Calculated properties

When In₂BP₂As [I4̄m2] is calculated with DFT (r2SCAN), the Debye temperature (elastic) is 337.5 K.
When NiCuAl₂ [Cmme] is calculated with PET-OMat-S (machine-learned potential), the formation energy is -0.39 eV per atom.
When Sc2Hf2O7 [Fd-3m] is calculated with DFT (r2SCAN), the average electron effective mass is 0.69 m_0.
When InAl5P3Sb3 [P3m1] (+1.6% biaxial strain in the (0001) plane, other dimensions held) is calculated with hybrid DFT (HSE06), the computed minimum direct band gap is 0.241 eV.
We ran PBEsol+DMFT on CoMgIn₃ [Pm3̄m] and found that its long-time d-shell moment in the paramagnet (maximum over sites) is 0.136 Bohr magnetons, its maximum equal-time d-shell moment is 1.332 Bohr magnetons and its effective mass enhancement is 1.198.
We ran DFT (r2SCAN) on Cs₂MnCl₅Br [I4mm] (spins parallel) and found that its volume per atom is 30.5 Å^3/atom.
When BaPtO₃ [Cmcm] is calculated with QSGW, the computed band gap is 3.04 eV.
We ran DFT-LDA on Mn3Si [Fm-3m] (+1% biaxial strain in the (001) plane) and found that its computed band gap is 0.00 eV. In the lab, unstrained Mn3Si (Fm-3m) shows a band gap of 0 eV (a metal, no gap).
We ran PET-MAD-S 1.6+D3(BJ) (machine-learned potential) on Ga2TeSe [P63mc] (remark: without LO-TO splitting) and found that its top zone-centre optical mode is 296 1/cm.
We ran LDA+SOC on HfMoN2 [P4/mmm] and found that its near-Fermi-level density of states (DOS, window half-width ≈ 0.2 eV) is 0.621 states/eV per atom.
When Co₃Ga [Fm3̄m] is calculated with DFT (r2SCAN), the formation energy is -0.12 eV per atom.
When Al₇GaP₂As₆ [Pmm2] is calculated with DFT (PBEsol), the volume per atom is 22.2 Å^3/atom.
We ran DFT (r2SCAN) on Sr5Pd [P4/mmm] and found that its volume per atom is 44.3 Å^3/atom.
We ran rVV10 on C8H7ClO2Ru [P-1] and found that its Hill shear modulus is 5.10 GPa, its Young's modulus (Voigt–Reuss–Hill average) is 13.18 GPa and its VRH Poisson's ratio is 0.292.
We ran DFT (PBEsol) on BaSrScFeO6 [F-43m] (remark: not the ground state; doubtful: the gap is so narrow that the bands may be inverted) and found that its average electron effective mass is 0.72 m_0.
We ran DFT (PBEsol) on wadsleyite (Mg₂SiO₄) (+3.6% biaxial strain in the (001) plane, other dimensions held) (remark: doubtful) and found that its hole effective mass mh* harmonically averaged over directions is 2.115 m_0.